Computed values

With GFN1-xTB (tight binding), we obtain for NbMoS3Se (space group P3m1) (-2.4% biaxial strain in the (10-10) plane) a DOS near E_F (about ±0.2 eV) of 0.770 states/eV per atom, a strain energy of 8.249 meV/atom and a mean in-plane stress σ_∥ (positive = tensile) of -3.491 GPa.
Calculations on MgInAlO4 (space group R3m) (+1.5% axial strain in the [0001] direction) with SevenNet-l3i5 (machine-learned potential) yield an average volume per atom of 11.6 Å³/atom.
With HSE, we obtain for Li2TaNbO6 (space group R-3) a calculated smallest valence-to-conduction band gap at the same k-point of 4.218 eV.
As measured, ZrO2 (Pca21) at ambient pressure has a volume of 11.28 Å³/atom (diffraction). With MACE-MPA-0 (machine-learned potential), we obtain for ZrO2 (space group Pca21) (at 7.5 GPa) an average volume per atom of 11.4 Å³/atom.
Experiment gives PtSb2 (Pa-3) a volume of 22.28 Å³/atom (diffraction). Calculations on PtSb2 (platinum diantimonide) (space group P-3m1) with DFT-LDA yield an average volume per atom of 23.0 Å³/atom.
With GGA-PBE, we obtain for ordered Ga0.5Al0.5P (space group R3m) a density of 3.157 g/cm³, an average nearest-neighbor distance ⟨d_NN⟩ of 2.382 Å, a cell parameter a of 3.893 Å, a c lattice constant of 19.07 Å and a mean Ga-site bond distance (CN = 4) of 2.387 Å.
Calculations on AuCuSn2 (space group Imm2) (+3% (100) biaxial strain) with GGA-PBEsol yield a DOS near E_F (about ±0.2 eV) of 0.364 states/eV per atom.
Calculations on ordered In0.5Ga0.5S (space group P63mc) (-1.5% (0001) biaxial strain) with r2SCAN+D3(BJ) yield a m_h* (harmonic average over directions) of 0.432 m₀, a strain energy of 4.428 meV/atom and a mean in-plane stress σ_∥ (positive = tensile) of -1.928 GPa.
Calculations on HfZrTi2O8 (space group I-4m2) with GGA-PBE yield an average volume per atom of 12.5 Å³/atom.
Calculations on ordered Sc0.75Al0.25N (space group Pm-3m) with GGA-PBE yield a density of 4.160 g/cm³, an average nearest-neighbor distance ⟨d_NN⟩ of 2.215 Å, a cell parameter a of 4.431 Å and a mean Al-site bond distance (CN = 6) of 2.215 Å.
Calculations on a sheet of InS (on the lattice of InSe) with DFT-LDA yield an EA of 5.09 eV.
With HSE, we obtain for a two-dimensional (2D) nanosheet of C (carbon) (in-plane uniaxial ε = -0.5%, ⊥ shortest lattice translation) (remark: doubtful) a vacuum work function of 4.29 eV.
With DFT-LDA, we obtain for TiPt2SeTe5 (space group P3m1) (on the lattice of HfPt2SeTe5) a net magnetic moment μ of 0.00 μ_B/atom.
With SevenNet-0 (machine-learned potential), we obtain for LiNaO2 (space group P4/mmm) a lowest ω_opt(Γ) (< 0 if imaginary) of -151.4 cm-1.
Calculations on a two-dimensional (2D) nanosheet of HfTe2 (hafnium ditelluride) with RPBE+SOC yield a DOS near E_F (about ±0.2 eV) of 0.303 states/eV per atom.
Calculations on LiCH3O3 (space group Pna21) (at 2 GPa) with r2SCAN+D3(BJ) yield an average volume per atom of 8.5 Å³/atom.
Experimentally, unstrained ZrSi (Pnma) has a volume of 17.41 Å³/atom (diffraction). Calculations on alpha-ZrSi (space group Pnma) (+0.75% biaxial strain in the (010) plane) with PET-OMAD-S (machine-learned potential) yield an average volume per atom of 17.5 Å³/atom.
With GGA-PBE, we obtain for SnPtS4 (space group P2/m) (-2% (100) biaxial strain) (remark: doubtful: it includes the strain energy of another functional's geometry) a strain energy of 17.18 meV/atom.
Calculations on HfZr2VO8 (space group Pmm2) with r²SCAN yield a largest single-site spin moment (m_max) of 0.931 μ_B.
With r²SCAN, we obtain for Pt2Mo-type VNi2 (space group Immm) a maximum first-shell bond length around vanadium of 2.510 Å.
Experimentally, unstrained Mn3IrN (Pm-3m) has a volume of 11.98 Å³/atom (diffraction). Calculations on Mn3IrN (space group P-4m2) (-0.8% axial strain in the [100] direction) with SevenNet-l3i5 (machine-learned potential) yield an average volume per atom of 11.8 Å³/atom.
With SevenNet-l3i5+D3(BJ) (machine-learned potential), we obtain for HfSSe (space group P21/m) (-1.6% uniaxial strain along [001]) a lowest ω_opt(Γ) (< 0 if imaginary) of 61.39 cm-1.
With GGA-PBEsol, we obtain for CaVAsBr (space group Pmm2) a net magnetic moment μ of 0.75 μ_B/atom.
With GGA-PBEsol, we obtain for Hg2CdSTe2 (space group Imm2) (on the lattice of Hg2ZnSTe2) a calculated energy gap of 0.00 eV.